DFT results

Q: What does LDA give for TlInTe<sub>3</sub> (R3m)?
A: The volume is 29.8 Å³ per atom.

Task: estimate the LDA result for B<sub>4</sub>N<sub>3</sub>Sb (Pmm2).
Answer: volume 13.0 Å³ per atom

Q: What does PET-OMat-S (machine-learned potential) give for ordered In<sub>0.75</sub>Al<sub>0.25</sub>N (Pm) (-0.75% (100) biaxial strain)?
A: The volume is 14.4 Å³ per atom.

Task: estimate the PET-MAD-S 1.6 (machine-learned potential) result for Ir<sub>2</sub>AgCuAl<sub>12</sub> (P3m1).
Answer: volume 15.8 Å³ per atom

Task: estimate the MACE-MPA-0 (machine-learned potential) result for LiNbF6 (R-3) (remark: doubtful).
Answer: volume 16.3 Å³ per atom

Task: estimate the r2SCAN result for MgHgZnO<sub>3</sub> (P3m1).
Answer: volume 13.4 Å³ per atom

Task: estimate the EAM (force field) result for CoPtCu (P3m1) (-1.6% (0001) biaxial strain).
Answer: volume 12.2 Å³ per atom

Task: estimate the r2SCAN result for Sr<sub>2</sub>TiFeO<sub>6</sub> (Fm-3m) (-1.5% strain applied along the [110] axis).
Answer: volume 11.3 Å³ per atom

Experimentally, unstrained NiSi (Pnma) has a volume of 12.10 Å³/atom (diffraction).
Q: What does PBE give for MnP-type NiSi (Pnma) (-1% biaxial strain in the (001) plane)?
A: The volume is 12.1 Å³ per atom.

Experimentally, PbTiO3 (P4mm) has a volume of 12.62 Å³/atom (298 K, diffraction).
Q: What does PET-OMAD-S (machine-learned potential) give for tetragonal PbTiO<sub>3</sub> (P4mm)?
A: The volume is 12.6 Å³ per atom.

Q: What does PBE give for Zn<sub>2</sub>NiO<sub>3</sub> (P-3m1) (-2% (0001) biaxial strain)?
A: The volume is 9.7 Å³ per atom.

Q: What does PBE give for FeBrCl (P4/nmm)?
A: The volume is 22.3 Å³ per atom.

When MnFeAs (P4/nmm) is measured, the volume is 14.00 Å³/atom (diffraction).
Q: What does SevenNet-l3i5 (machine-learned potential) give for MnFeAs (P4/nmm)?
A: The volume is 13.2 Å³ per atom.

Task: estimate the PBE result for Ga7N2As5 (R3m).
Answer: volume 20.3 Å³ per atom

Q: What does rev-vdW-DF2 give for TiMo<sub>3</sub>Se<sub>3</sub>Te<sub>5</sub> (P3m1) (-1.5% (0001) biaxial strain)?
A: The volume is 23.3 Å³ per atom.

Task: estimate the MACE-MPA-0 (machine-learned potential) result for ordered LiCl<sub>0.75</sub>Br<sub>0.25</sub> (C2/m).
Answer: volume 18.2 Å³ per atom